Benchmark for BaPuO3 (Pnma)

Volume: calculated: r²SCAN+rVV10 16.64 Å³/atom; DFT-r2SCAN 16.85 Å³/atom; r²SCAN+U 16.91 Å³/atom | measured: 16.84 Å³/atom (diffraction)
Formation energy: calculated: r²SCAN+rVV10 -3.387 eV/atom; DFT-r2SCAN -3.34 eV/atom; r²SCAN+U -3.381 eV/atom | measured: -1661 kJ/mol, or -3.443 eV per atom (formation enthalpy, a second-law value, by Knudsen-cell mass spectrometry)